Calculated properties

According to revTPSS, Sc2Se3 (space group Pnma, no. 62) (-2% biaxial strain parallel to (100)) (remark: doubtful: the gap is so narrow that the bands may be inverted) has a mean electron effective mass of 0.57 m_e.
According to DFT (PBEsol), NiO6Ta2 (space group P-1, no. 2) (-1% biaxial strain parallel to (001)) (remark: doubtful) has a mean electron effective mass of 2.90 m_e.
According to DFT (LDA), MgNa2Se2 (space group Ibam, no. 72) has a volume of 24.5 Å³/atom.
According to DFT (LDA), GeO8Si2Sn (space group P1, no. 1) has a theoretical band gap of 2.94 eV.
At the DFT (r2SCAN) level, W3TaGeSi7 (space group Imm2) (remark: doubtful: it includes the strain energy of another functional's geometry) shows a formation energy of -0.26 eV/atom.
According to DFT (r2SCAN), Sn2HfGeN4 (space group Cm) has a mean electron effective mass of 0.49 m_e.
At the DFT (PBEsol) level, HfTi3N4 (space group Cmmm) (+2.25% shear strain between [100] and [010]) shows a theoretical band gap of 0.00 eV.
At the SevenNet-l3i5 (machine-learned potential) level, BaHf2O6Sr (space group I-42m, no. 121) shows a volume of 14.4 Å³/atom.
At the DFT (LDA) level, Cd3Mg4S4Se3 (space group R3m) shows a mean electron effective mass of 0.16 m_e.
According to SCAN, hcp Sn (space group P63/mmc) has a density of states within about 0.2 eV of the Fermi level of 0.490 states/eV per atom.
At the DFT (PBEsol) level, AsGaInP (space group P3m1, no. 156) (-0.8% biaxial strain parallel to (0001)) shows a lattice constant a of 4.024 Å, a lattice constant c of 6.769 Å, a density of 5.082 g/cm³, a mean distance to the nearest neighbour of 2.463 Å, a shortest distance from As to its first shell of neighbours of 2.447 Å and a longest distance from As to its first shell of neighbours of 2.554 Å.
According to DFT (PBEsol), Pb2HfTiO6 (space group Pmm2) has a volume of 13.3 Å³/atom.
At the DFT (PBE) level, antiperovskite InNNi3 (remark: doubtful) shows a density of states at the Fermi level of 0.411 states/eV per atom.
At the DFT (LDA) level, wurtzite SeZn (space group P63mc, no. 186) shows a theoretical band gap of 1.08 eV. Experiment gives it a band gap of 2.8 eV (wurtzite, 300 K, direct).
At the DFT (LDA) level, CoMo (space group Pm-3m, no. 221) (remark: not the ground state) shows a density of states within about 0.2 eV of the Fermi level of 2.014 states/eV per atom, a mean Fermi velocity of 2.716 10⁵ m/s, a spin polarisation near the Fermi level of -33.79 % and a largest spin moment on one atom of 0.998 μB.
According to DFT (PBEsol), gamma-CuTi (space group P4/nmm, no. 129) (under an applied pressure of 8 GPa) has a volume of 13.2 Å³/atom. Experiment gives CuTi (P4/nmm) at ambient pressure a volume of 14.22 Å³/atom (diffraction).
At the PET-OMat-S (machine-learned potential) level, AlSb (space group Cmcm, no. 63) (uniaxial strain ∥ [010]: +1.5%) (remark: without LO-TO splitting) shows a highest zone-center phonon frequency of 236 cm-1. As measured, unstrained AlSb (F-43m) has a highest zone-centre phonon of 319 cm⁻¹ (infrared reststrahlen reflectivity).
At the DFT (PBEsol) level, GePt2Si (space group Pmc21, no. 26) shows a volume of 15.5 Å³/atom.
At the DFT (PBE) level, Ba2O6TiZr (space group P4/mmm, no. 123) (uniaxial strain ∥ [001]: +1%) shows an energy relative to the unstrained cell of 0.972 meV/atom and a uniaxial stress, positive in tension of 2.269 GPa.
At the PBE+U level, Ag3Gd3Pt (space group R-3, no. 148) shows a formation energy of -0.51 eV/atom.
At the DFT (LDA) level, O4VW (space group Cmmm, no. 65) (+1% biaxial strain parallel to (001)) shows a volume of 10.1 Å³/atom.
According to DFT (PBEsol), a 2D sheet of Bi2GeTe4 (uniaxially strained by +2% along a shortest lattice vector, transverse dimensions unchanged) has a theoretical band gap of 0.82 eV.
According to DFT (LDA), ZrCl4 (space group P2/c) (+1.2% uniaxial strain along [100]) has a volume of 24.9 Å³/atom. When unstrained ZrCl4 (P2/c) is measured, the volume is 27.82 Å³/atom (diffraction).
According to DFT (LDA), NbSbTe4 (space group P-6m2, no. 187) (uniaxial strain ∥ [1-100]: +1.2%) has a density of states within about 0.2 eV of the Fermi level of 0.875 states/eV per atom, an energy relative to the unstrained cell of 0.333 meV/atom and a uniaxial stress, positive in tension of 0.450 GPa.
According to DFT (PBE), NbP2Ta (space group Pmm2, no. 25) (uniaxial strain ∥ [100]: -1%) has a density of states within about 0.2 eV of the Fermi level of 0.170 states/eV per atom.
At the hybrid DFT (HSE06) level, B20 MnSi (space group P213) shows a largest spin moment on one atom of 1.212 μB. In experiments on it, the ordered moment is 0.4 μB (B20, for Mn, approximate, helical ordered state).
At the DFT (r2SCAN) level, BInP2 (space group P-4m2, no. 115) shows a formation energy of -0.02 eV/atom.
At the rSCAN level, Ni (space group Fm-3m) shows a theoretical band gap of 0.00 eV. In experiments on it, the band gap is 0 eV (a metal, no gap).
According to LDA+SOC, B2 NiMn (space group Pm-3m) has a net magnetic moment of 2.11 μB/atom.
At the DFT (r2SCAN) level, Fe3Li4NiO8 (space group R-3m, no. 166) (remark: doubtful) shows a density of states within about 0.4 eV of the Fermi level of 0.247 states/eV per atom and a spin polarisation near the Fermi level of 98.89 %.
At the DFT (PBE) level, Cr4GaS8 (space group F-43m, no. 216) shows a density of 3.650 g/cm³, a mean distance to the nearest neighbour of 2.328 Å, a lattice constant a of 9.906 Å and a mean distance from the Cr site to its 6 nearest neighbours of 2.399 Å.
At the DFT (PBEsol) level, SnSi4C5 (space group R3m) (+3% biaxial strain in the (0001) plane, other dimensions held) shows a mean electron effective mass of 0.36 m_e.